Computed values

r2SCAN run on α-ThC2 finished: volume = 15.7 Å³/atom; vs observed: volume = 14.69 Å³/atom (diffraction)
r2SCAN+D4 run on 2H-NbS2 (space group P63/mmc), non-spin-polarized finished: volume = 19.6 Å³/atom
r2SCAN run on Al12Sc11TlN24 (space group Pm) finished: volume = 12.3 Å³/atom
r2SCAN run on Pt2TmSi (space group Pnma) finished: volume = 17.0 Å³/atom
r2SCAN run on SnTiO4 (space group Pmn21) finished: volume = 11.2 Å³/atom
r2SCAN run on SnTi2O6 (space group P42/mnm) finished: volume = 11.0 Å³/atom
r2SCAN run on Fe2DySiC (space group Cmcm) finished: volume = 13.5 Å³/atom
r2SCAN+rVV10 run on Zn9Ag2Y3 (space group Immm) finished: volume = 17.7 Å³/atom
r2SCAN+U run on VCrO4-III finished: volume = 11.5 Å³/atom; vs observed: volume = 11.38 Å³/atom (diffraction)
r2SCAN run on Pt3Ca2Si5 (space group Ibam) finished: volume = 17.2 Å³/atom
r2SCANh run on Zn8Cu16Ge7SiS32 (space group P-42m) finished: volume = 18.5 Å³/atom
r2SCAN run on Sr2ZnSi (space group Amm2) finished: volume = 29.7 Å³/atom
r2SCAN run on Ta4Nb3Pt (space group P4/mmm) finished: volume = 17.5 Å³/atom
r2SCAN run on Zn2CdMg2S5 (space group Cmc21) finished: volume = 21.9 Å³/atom
r2SCAN run on TbNaSe2 (space group R-3m) finished: volume = 25.7 Å³/atom
HSE06+D3 run on ZnAg2GeTe4 (space group I-4) finished: volume = 29.1 Å³/atom